Simulation summary

Q: What does B3LYP give for 9R-RuBaO3?
A: The heat of formation is -2.00 eV/atom.

Q: What does OFR2 give for cubic IrZr (space group No. 221)?
A: The heat of formation is -0.83 eV/atom.

Q: What does MS2 give for orthorhombic CdHgSBr (space group No. 65)?
A: The heat of formation is -0.22 eV/atom.

Q: What does DFT-r2SCAN give for L21 GaVNi2?
A: The net magnetic moment μ is 0.00 μB/atom.

Task: estimate the SCAN result for CdEr2S4 spinel.
Answer: a-axis length 11.109 angstrom
In the lab, it shows a = 11.1 Å (experimental value from ICSD).

Task: estimate the B3LYP result for wolframite-type MoMgO4.
Answer: optical dielectric constant 4.19

Q: What does DFT-HSE06 give for CsCl-type TlBr (space group Pm-3m)?
A: The calculated bandgap is 2.68 eV.
Measurements on it find a band gap of 2.68 eV (cubic, 298 K).

Task: estimate the BLYP result for rock-salt YbS (space group No. 225) (remark: without LO-TO splitting).
Answer: top zone-centre optical mode 184 cm⁻¹
Experiment gives it a zone-centre TO phonon of 199 cm⁻¹ (IR).

Task: estimate the SCAN result for LaOs2 (space group P63/mmc).
Answer: a-axis length 5.301 angstrom and cell length c 9.246 angstrom
In the lab, it shows a = 5.419, c = 9.083 Å (MgZn2 type (C14)).

Task: estimate the SCAN result for orthorhombic SrPbO3 (space group Pnma).
Answer: calculated bandgap 0.93 eV
Measurements on it find a band gap of 1.76 eV (optical).

Q: What does revPBE give for scacchite (MnCl2) (space group No. 166)?
A: The a-axis length is 3.758 angstrom and the cell length c is 23.743 angstrom.
Measurements on it find a = 3.686 Å (CdCl2 type).

Q: What does B3LYP give for cubic Bi4Ge3O12 (space group No. 220)?
A: The calculated bandgap is 5.24 eV.
When it is measured, the band gap is 4.1 eV (eulytite, 298 K, approximate value).

Q: What does rev-vdW-DF2 give for cubic BaTiO3 (space group Pm-3m)?
A: The orientation-averaged shear modulus G is 114 GPa, the Young's modulus (isotropic average) is 280 GPa, the isotropic transverse contraction ratio is 0.229, the C11 is 305 GPa, the C12 is 106 GPa and the C13 is 106 GPa.
Measurements on it find a Young's modulus of 120 GPa (cubic, ceramic, above Tc), a C11 of 214 GPa (cubic) and a C12 of 140 GPa (cubic). Measurements on BaTiO3 (P4mm) find a shear modulus of 37 GPa (298 K) and a Poisson's ratio of 0.325 (298 K).

Task: estimate the PBE+D3 result for Mo2S3 (space group P21/m).
Answer: Mo spin magnetic moment ms 0.00 Bohr magnetons

Task: estimate the CAM-B3LYP result for monoclinic In2Na2GeSe6 (space group No. 9) (on the r2SCAN+rVV10 structure).
Answer: calculated direct band gap 5.01 eV
In the lab, it shows a band gap of 2.47 eV (powder, UV-vis-NIR diffuse reflectance).

Task: estimate the AM05 result for zero-dimensional perovskite Cs4PbBr6 (space group R-3c).
Answer: heat of formation -1.56 eV/atom